Calculated properties

formula, space group, case, functional, volume [Å³/atom], experiment
In2BSb3, I-4m2, -, PET-OMAD-S (machine-learned potential), 28.2, -
Hf3TeS2H3Br3, Cm, -, MACE-MPA-0+D3(BJ) (machine-learned potential), 18.8, -
Ag2AlBTeSe3, "P1, no. 1", -, r²SCAN, 23.1, -
LaIr2SiAs, "I4mm, no. 107", -, MS-PBEl, 17.7, -
In3Al2GaSb6, "P31m, no. 157", -, PET-MAD-S 1.6 (machine-learned potential), 32.1, -
baddeleyite-type TiO2, "P2_1/c, no. 14", -, PET-OMat-S (machine-learned potential), 10.0, volume 8.68 Å³/atom (diffraction)
In3NAs2, P3m1, -, MS0, 24.0, -
CdZn4Te5, "P3m1, no. 156", -1% (0001) biaxial strain, PET-OMat-S (machine-learned potential), 30.4, -
W6Ge2P, "P-62m, no. 189", -, PBEsol, 14.7, -
Ca3WO6, P21/c, +2.4% biaxial strain in the (100) plane, r²SCAN+D3(BJ)-ATM, 13.1, unstrained Ca3WO6 (P21/c): volume 12.91 Å³/atom (diffraction)
TiNb5, "Cmmm, no. 65", at p = 5 GPa, PBEsol, 16.8, -
HgTl2SnI4, "C2/m, no. 12", -, r²SCAN+SOC, 39.5, -